Crystal, Space group, experimental value, Theory, Remark, Heat of formation [eV/atom]
Bi2SeO6, "Ccce, #68", -, r2SCAN+D4, -, -1.15
Mg2SiGeP4, I-4, -, PBEsol, -, -0.36
AgAuSn8, "C222, #21", -, r2SCAN, -, 0.09
TaZr2Ge6, "C222, #21", -, r2SCAN, -, -0.42
ordered IrBiSe0.75S0.25, "R3, #146", -, r2SCAN, -, -0.32
TiFe2Pb, "Fm-3m, #225", -, BEEF-vdW, -, 0.15
MnIr7, Fm-3m, -, HSE06, not the ground state; doubtful, -0.12
Ca3Mg2Cu2As4, "P-3m1, #164", -, PET-OMAD-S (machine-learned potential), -, -0.87
NbCuZn, "P-6m2, #187", -, revTPSS, -, 0.02
Fe2GaC, C2/m, -, r2SCAN, not the ground state, 0.13
NbB2, "R-3m, #166", NbB2 (P6/mmm): formation enthalpy -59 kcal/mol (298 K), r2SCAN-L, -, -0.27
MnP-type IrSi, "Pnma, #62", "formation enthalpy -127.6 kJ/mol (powder, high-temperature mixing calorimetry)", optB88-vdW, doubtful: it includes the strain energy of another functional's geometry, -0.59
TcAgF6, R-3, -, r2SCAN, -, -1.95
RePt5, "Cmmm, #65", -, HSE06, -, -0.05
Ca5Mg3Si4, P-43m, -, LDA, -, -0.39
BiTaS4, "I4_1/a, #88", -, PBEsol, -, -0.54
ZnInGaTe4, "I-4, #82", -, PBEsol, -, -0.32
Ti3Fe2Zn, P4/mmm, -, r2SCAN, -, -0.21
Au2CdSiTe4, "I-42m, #121", -, LDA, -, -0.02
LaMgNi2Ga2, P-3m1, -, PBEsol, -, -0.48
CsPbBr3, "Cmcm, #63", -, r2SCAN+SOC, -, -1.55
BaHfAs2O8, "C2/m, #12", -, r2SCAN, -, -2.42
MgIn3, "I4/mmm, #139", -, WC, -, -0.07
AuCoP, "P4/nmm, #129", -, PET-OMat-S (machine-learned potential), -, -0.17